Q: What does PET-OMat-S (machine-learned potential) give for Au3Al (Pm-3m) (remark: without LO-TO splitting)?
A: The highest zone-center phonon frequency is 149 cm-1.

Q: What does r2SCAN+rVV10 give for Zn6CdS7 (R3m) (+5.4% shear strain between [11-20] and [0001])?
A: The computed band gap is 2.02 eV.

Task: estimate the PBEsol result for rutile VO2 (P4_2/mnm) (at 4.5 GPa).
Answer: density of states within about 0.2 eV of the Fermi level 0.499 states/eV per atom, spin polarisation near the Fermi level 76.13 % and largest spin moment on one atom 0.841 μB

Task: estimate the HISS result for alpha-SnS (Pnma) (+3% biaxial strain in the (001) plane) (remark: without LO-TO splitting).
Answer: highest zone-center phonon frequency 313 cm-1

Task: estimate the r2SCAN+rVV10 result for Ta2PtS3Se3 (P3m1).
Answer: density of states within about 0.2 eV of the Fermi level 0.429 states/eV per atom

Q: What does r2SCAN+D4 give for In5N4P (R3m) (-0.75% uniaxial strain along [0001])?
A: The density of states within about 0.2 eV of the Fermi level is 0.064 states/eV per atom, the energy relative to the unstrained cell is 0.582 meV/atom and the uniaxial stress, positive in tension is -1.361 GPa.

Task: estimate the PBEsol result for ScLi2O2F (P-3m1).
Answer: bulk modulus 98 GPa

Q: What does PBEsol give for PbHg2ZnS4 (Pmm2)?
A: The formation energy is -0.36 eV/atom.

In experiments on CoSi2 (Fm-3m), the volume is 12.87 Å³/atom (diffraction).
Q: What does r2SCAN-L give for fluorite-type CoSi2?
A: The volume is 12.6 Å³/atom.

In experiments on MoTe2 (P63/mmc), the highest zone-centre phonon is 290 cm⁻¹ (micro-Raman).
Task: estimate the r2SCAN+rVV10 result for MoTe2 (P-6m2) (remark: without LO-TO splitting).
Answer: highest zone-center phonon frequency 293 cm-1

Task: estimate the r2SCAN result for AlPd2LaMg (I-4m2).
Answer: volume 20.6 Å³/atom

Task: estimate the r2SCAN result for Zr2LuN3 (P-3m1).
Answer: bulk modulus 237 GPa

Q: What does LAK give for TiPt6Pd (P4/mmm) (+1% biaxial strain in the (001) plane)?
A: The density of states within about 0.2 eV of the Fermi level is 0.858 states/eV per atom.

Task: estimate the r2SCAN result for CdMgTe2 (I-42d) (remark: without LO-TO splitting).
Answer: highest zone-center phonon frequency 257 cm-1

Q: What does PBEsol+D3 give for CdSrOSe (P6_3mc)?
A: The hole mass (harmonic mean over directions) is 0.369 m_e.

Q: What does GFN1-xTB (tight binding) give for Ge3Si6C (Cm)?
A: The volume is 20.5 Å³/atom.